Simulation summary

W<sub>3</sub>TiS<sub>3</sub>Se<sub>5</sub> (No. 156) by PBE+D3(BJ) => formation energy -0.8 eV atom⁻¹
intermetallic CeLaOs<sub>4</sub> (No. 216) by GGA-PBE (remark: doubtful) => DOS within ~0.2 eV of E<sub>F</sub> 0.896 states/eV per atom
potassium palladium chloride K<sub>2</sub>PdCl<sub>4</sub> (No. 123) by r2SCAN+rVV10 (remark: doubtful) => hole effective mass (harmonic mean over directions) 2.482 m_e
intermetallic NiInSn (No. 38) by GGA-PBEsol => formation energy -0.1 eV atom⁻¹
hafnium silicide HfSi (No. 65) by GGA-PBE (remark: doubtful) => DOS within ~0.2 eV of E<sub>F</sub> 0.474 states/eV per atom
strontium ruthenium oxide SrRuO<sub>3</sub> (No. 123) by LDA => DOS within ~0.4 eV of E<sub>F</sub> 0.787 states/eV per atom, maximum spin magnetic moment on a single atom 0.001 μ_B; vs observed: SrRuO3 (Pnma): ordered moment = 1.4 μB (for Ru, neutron powder diffraction)
FeNi5 (P-3m1), at 4 GPa by GGA-PBE => computed electronic band gap 0.0 eV
Sc3AlGe (Pm-3m) by PET-OMat-S (machine-learned potential) => volume 25 Å³/atom
intermetallic NbAg (No. 65) by MACE-MPA-0 (machine-learned potential) (remark: doubtful: it relaxed to a cell whose proportions differ from the given one's by over 8%) => volume 18 Å³/atom
hafnium tungsten molybdenum carbide HfW<sub>2</sub>Mo<sub>3</sub>C<sub>6</sub> (No. 156) by GGA-PBE => DOS within ~0.4 eV of E<sub>F</sub> 0.348 states/eV per atom
zinc sulfide ZnS (No. 186), under biaxial strain of +3% in the (0001) plane by GGA-PBEsol => hole effective mass (harmonic mean over directions) 0.374 m_e, strain energy per atom 15.44 meV atom⁻¹, direction-averaged in-plane stress σ<sub>ip</sub> (positive for tension) 4.411 GPa; vs observed: unstrained ZnS (wurtzite, P63mc): hole mass = 0.6 m_e
B2CS (R3m), -1.2% biaxial strain in the (11-20) plane by GGA-PBEsol => volume 9 Å³/atom
ordered ScTa<sub>0.5</sub>Nb<sub>0.5</sub>O<sub>4</sub> (No. 5) by MACE-MPA-0 (machine-learned potential) => volume 11 Å³/atom
indium selenide InSe, isolated sheet by GGA-PBE (remark: without LO-TO splitting) => highest-frequency Γ mode without LO–TO splitting 216 cm⁻¹
intermetallic WCoPtNi (No. 47), keeping the FeCoPtNi lattice by GGA-PBEsol => avg. NN distance r<sub>NN</sub> 2.548 angstrom, mean distance between the tungsten site and the 12 closest atoms 2.570 angstrom
rutile GeO<sub>2</sub>, (001) in-plane biaxial strain of +1%, no out-of-plane cell relaxation by GGA-PBEsol => total (electronic + ionic) dielectric constant 15; vs observed: unstrained GeO2 (P42/mnm): static permittivity = 14.5 (single crystal, in the basal plane, infrared reflectance)